First-principles data

HSEsol predicts that CaMn2O4 (C2/c) has a calculated min. direct gap of 3.764 eV and a highest spin moment of any atom of 3.721 μB. Experimentally, CaMn2O4 (orthorhombic, Pbcm) has an ordered moment of 3.6 μB (for Mn, 4.2 K).
GGA-PBE gives Al4P3As (R3m) (-2% uniaxial strain along [1-100]) an a-axis lattice constant of 3.880 angstrom, a lattice constant c of 38.66 angstrom, a crystallographic density Dx of 2.690 g/cm3, an average nearest-neighbor distance of 2.385 angstrom, a shortest bond length from P to its first coordination sphere of 2.379 angstrom and a first-shell P bond distance (max.) of 2.394 angstrom.
PET-OMat-S (machine-learned potential) predicts that Ni2CuSn (Amm2) (+3.38% shear strain between [010] and [001]) has a strain energy of 2.269 meV/atom and a τ_shear of 1.634 GPa.
SCAN gives herzenbergite (SnS) (remark: doubtful) a calculated min. direct gap of 1.352 eV. Experimentally, SnS (Pnma) has a smallest direct gap of 1.3 eV (alpha-SnS, orthorhombic Pnma, single crystal, 300 K, spectroscopic ellipsometry).
PW91 predicts that orthorhombic Ca2Si (Pnma) (-3% uniaxial strain along [010]) has an electron band mass of 0.18 m0.
GGA-PBEsol gives NbCo2 (P-3m1) a cell volume per atom of 12.9 Å³/atom. Experimentally, NbCo2 (Fd-3m) has a volume of 12.95 Å³/atom (diffraction).
optB88-vdW gives La2WS6 (R-3) a cell volume per atom of 22.3 Å³/atom.
r²SCAN gives SrCrSi2O7 (Cmcm) a highest spin moment of any atom of 2.060 μB.
GGA-PBE gives HfTiN2 (P-3m1) a density of states within about 0.2 eV of the Fermi energy of 0.417 states/eV per atom and an average Fermi velocity of 4.073 10⁵ m/s.
SCAN gives Hf4VC5 (R-3m) a density of states within about 0.2 eV of the Fermi energy of 0.256 states/eV per atom.
GGA-PBEsol predicts that Ti4PdPt3Sn4 (P-43m) (on the lattice of Ti4PdPt3Ge4) has an average nearest-neighbor distance of 2.546 angstrom and an average distance from the Sn site to its 4 nearest neighbors of 2.559 angstrom.
LDA gives Zn2SeTe (P3m1) (remark: doubtful: the gap is so narrow that the bands may be inverted) an electron band mass of 0.05 m0.